At the PET-OMat-S (machine-learned potential) level, monoclinic Ni-Sn-Bi compound Ni3Sn2Bi2 [C2/m, #12] (under biaxial strain of -1.5% in the (001) plane) shows an energy relative to the unstrained cell of 3.216 meV/atom and a mean in-plane stress, positive in tension of -1.798 GPa.
At the TPSS level, tetragonal Cd2SSe [P4/mmm, #123] (initialized in orthorhombic Pmm2) shows a calculated band gap of 0.00 eV.
At the DFT-PBEsol level, SnSiS4 [I-4] shows an elastic constant C13 of 20.21 GPa, an elastic constant C33 of 35.15 GPa and an elastic constant C44 of 21.18 GPa.
At the DFT (LDA) level, α-Ti3C2Si (+3% (0001) biaxial strain, out-of-plane dimension fixed) shows a density of states within about 0.4 eV of the Fermi level of 0.329 states/eV per atom.
According to DFT (r2SCAN), HfTiNb2Si4 [Pm] (-0.75% biaxial strain in the (100) plane) has a longest distance from Nb to its first shell of neighbours of 2.809 Å and a strain normal to the (100) plane of 0.454 %.
Experiment gives CuAlSe2 (I-42d) a band gap of 2.61 eV (diffuse reflectance). At the DFT (LDA) level, CuAlSe2 [R-3m] shows a calculated band gap of 0.88 eV.
According to GFN1-xTB (tight binding), trigonal B3AlP3As [P3m1, #156] (remark: without LO-TO splitting) has a highest zone-center phonon of 701 cm⁻¹.
Experiment gives BaTiO3 (phase II) a density of 6.02 g/cm³ (calculated density, as from X-ray cell). According to DFT-PBEsol, BaTiO3 [P63/mmc] has a density of 5.759 g/cm³, a mean distance to the nearest neighbour of 2.148 Å, a lattice constant a of 5.737 Å, a lattice constant c of 9.436 Å and a mean distance from the Ti site to its 6 nearest neighbours of 1.969 Å.